Simulation summary

When HfTi3C2N2 (R-3m) is calculated with r2SCAN+D3(BJ), the density of states within about 0.4 eV of the Fermi level is 0.311 states/eV per atom. When a neutral Cu(i) center in CsAcSSe (R3m) (28-site supercell, all Δμ = 0 relative to the elemental phases) is calculated with r2SCAN meta-GGA, the defect formation energy is 2.10 eV. We ran PET-OMat-S (machine-learned potential) on powellite (calcium molybdenum oxide) and found that its volume is 13.4 Å³ per atom. In experiments on it, the volume is 12.98 Å³/atom (diffraction). We ran r2SCAN meta-GGA on a HfTi4MoN6(100) slab (C2/m) (4.5 Å thick film) and found that its surface energy is 2.90 J/m². When a Ga(Sn) center in distrontium stannate (Cmce) (1 of 4 replaced) is calculated with AM05, the net spin moment of the cell is 1 μB and the largest spin moment on one atom is 0.171 μB. We ran rVV10 on a C(N) center (site 2 of 2) in Sc4ZnN3 (P63/mmc) (16.7% C-doped) and found that its density of states within about 0.4 eV of the Fermi level is 0.434 states/eV per atom. We ran SevenNet-0 (machine-learned potential) on Sc3Pd2AlGa3 (P-6) and found that its shear modulus (Hill average) is 14.54 GPa, its Young's modulus (Hill average) is 41.23 GPa, its elastic constant C11 is 124.7 GPa, its elastic constant C12 is 85.63 GPa, its elastic constant C13 is 87.11 GPa and its elastic constant C33 is 79.39 GPa. When La3Ru2Zn9 (C2/m) is calculated with r2SCAN+rVV10, the density of states within about 0.4 eV of the Fermi level is 0.595 states/eV per atom. When a NdNi2P2(100) slab (I4/mmm) (3.9 Å thick film) is calculated with r2SCAN meta-GGA, the density of states within about 0.2 eV of the Fermi level is 0.928 states/eV per atom, the spin polarisation near the Fermi level is 50.89 % and the largest spin moment on one atom is 3.422 μB. When a K2MnHgCl6(110) slab (P-1) (14.4 Å thick film) is calculated with HISS (remark: not the ground state), the largest spin moment on one atom is 4.523 μB. We ran N12 on a SrCu2SiS4(100) slab (I-42m) (15.3 Å thick film) (remark: doubtful: it includes the strain energy of another functional's geometry) and found that its surface energy is 0.34 J/m². We ran DFT-LDA on a Cd5OS4(100) slab (I-4m2) (6.1 Å thick film) (remark: doubtful: it includes the strain energy of another functional's geometry) and found that its surface energy is 0.60 J/m². When a Cs2Li3Br5(010) slab (C2/m) (8.7 Å thick film) is calculated with HISS+SOC, the ionization potential is 7.19 eV. We ran r2SCAN meta-GGA on a neutral Pd(Au) center in Fe2Pd5Au (Pbam) (periodic cell with 32 atoms) and found that its mean outward shift of the defect site's first shell of neighbours is -0.027 Å and its largest shift of a host atom is 0.057 Å. We ran HSE06 hybrid DFT on TaRuCu4 (F-43m) and found that its theoretical band gap is 0.00 eV. When a zinc-blende beryllium polonide(110) slab (F-43m) (12.3 Å thick film) is calculated with DFT (PBEsol), the ionization potential is 4.71 eV. When a Te(As) center (site 5 of 5) in In5Al3P3As5 (Pm) (1 of 10 replaced) is calculated with r2SCAN meta-GGA, the lattice constant a is 7.259 Å, the lattice constant b is 4.170 Å, the lattice constant c is 13.65 Å, the mean distance from the doped site to its 4 nearest neighbours is 2.798 Å and the change in volume per atom is 2.435 %. When a Mg(In) center (4-fold site) in In2CuAu3Sn3 (P3m1) (1 of 8 replaced) is calculated with r2SCAN meta-GGA, the lattice constant a is 4.587 Å, the lattice constant c is 11.20 Å, the mean distance from the doped site to its 4 nearest neighbours is 2.760 Å and the change in volume per atom is -0.883 %. We ran DFT (PBEsol) on K2NaBi (P63/mmc) and found that its shear modulus (Hill average) is 8.92 GPa, its Young's modulus (Hill average) is 21.97 GPa, its elastic constant C11 is 28.73 GPa, its elastic constant C12 is 8.85 GPa, its elastic constant C13 is 5.79 GPa and its elastic constant C33 is 25.17 GPa. When a ScFeCo2Sb2(100) slab (Pmn21) (8.3 Å thick film) is calculated with BEEF-vdW, the work function is 4.35 eV. When Zn substituting for Ag (next to 12 Ag) in PtAg4 (R-3m) (1 in 28) is calculated with PET-MAD-S 1.6 (machine-learned potential), the substitution energy is -0.14 eV. When a Pb(Sb) center in tetradymite-type Sb2SeTe2 (R-3m) (1 of 14 replaced) is calculated with r2SCAN+rVV10, the substitution energy is -0.36 eV. When a Rb3TaSe2Po2(110) slab (Fmm2) (8.5 Å thick film) is calculated with HSE12, the theoretical smallest direct gap is 2.644 eV. When a Br(Cl) center in Rb2AuCl (R-3m) (1 of 7 replaced) is calculated with DFT-LDA, the substitution energy is 0.28 eV.